ordered Sn₀.₂₅Ge₀.₂₅Si₀.₅O₂ (C2), uniaxially strained by -1.6% along [100] by PBE+D3(BJ) => CBM effective mass 0.56 m_e
In2GeHfO7 (Cm), -3% biaxial strain in the (001) plane by PBEsol => unit cell dimension a 6.480 angstrom, b lattice parameter 8.642 angstrom, cell length c 5.423 angstrom, mass per unit volume 6.569 g/cm3, avg. NN distance rNN 1.881 angstrom, d_min(Ge–first shell) 1.717 angstrom
ordered AlTe₀.₂₅Se₀.₅S₀.₂₅, sheet by PBE+D3(BJ) (remark: doubtful) => valence band maximum below the vacuum level 5.7 eV
SnAl₂ (Immm), under biaxial strain of +0.8% in the (010) plane by PBE => mean density of states in a window of roughly ±0.2 eV centred on EF 0.459 states/eV per atom, average Fermi velocity 13.79 10⁵ m/s, average in-plane stress (tensile positive) 0.738 GPa
alpha-SnO (P4/nmm) by r2SCAN+D3(BJ)-ATM (remark: without LO-TO splitting) => highest phonon wavenumber at q = 0 (without LO–TO splitting) 477 1/cm
TiNb₅C₅ (Cm) by PBE => calculated band gap Eg 0.0 eV
Mg3Mn (Pm-3m) by PBEsol => cell volume per atom 19 Å3/atom
Sr₂Ca₂As₂O (Cmm2), under biaxial strain of +2% in the (100) plane by rev-vdW-DF2 => hole effective mass (harmonic mean over directions) 0.313 m_e
Cs₄CdNi₃F₁₂ (R3̄m), under biaxial strain of +2.4% in the (0001) plane by PBEsol => cell volume per atom 17 Å3/atom [measured: unstrained Cs4CdNi3F12 (R-3m): volume 16.70 Å³/atom (diffraction)]
NiFe (Pm3̄m) by LDA (VWN) (remark: doubtful: it includes the strain energy of another functional's geometry) => relative energy E_rel (reference: R3̄m structure) 78.41 meV atom⁻¹
Mg4CuGaO6 (P2/m) by mBJ (remark: doubtful) => hole effective mass (harmonic mean over directions) 4.164 m_e
ordered Cd₀.₅Hg₀.₂₅Zn₀.₂₅Se (P3m1) by PBE => lowest q = 0 optical phonon frequency ν_opt (minus sign if imaginary) 22.17 1/cm
3R-MoSSe (R3m), +3% uniaxial strain along [11-20], other dimensions held by vdW-DF2 (remark: without LO-TO splitting) => highest phonon wavenumber at q = 0 (without LO–TO splitting) 383 1/cm [measured: MoSSe (Janus 2H-type monolayer, P3m1): highest zone-centre phonon 441 cm⁻¹ (monolayer, 298 K, Raman)]
KTiSe₂ (R3m), under biaxial strain of -3% in the (0001) plane by PBEsol => mean density of states in a window of roughly ±0.2 eV centred on EF 0.641 states/eV per atom, average Fermi velocity 2.992 10⁵ m/s, maximum site-projected spin moment 0.000 μ_B, strain energy per atom 8.458 meV atom⁻¹, average in-plane stress (tensile positive) -1.984 GPa
HfO2 (P42/nmc) by vdW-DF-C09 => cell volume per atom 11 Å3/atom [measured: HfO2 (P21/c): volume 11.53 Å³/atom (diffraction)]
VCr₂AlO₆ (R3) by PBE (remark: not the ground state; doubtful: the gap is so narrow that the bands may be inverted) => CBM effective mass 3.18 m_e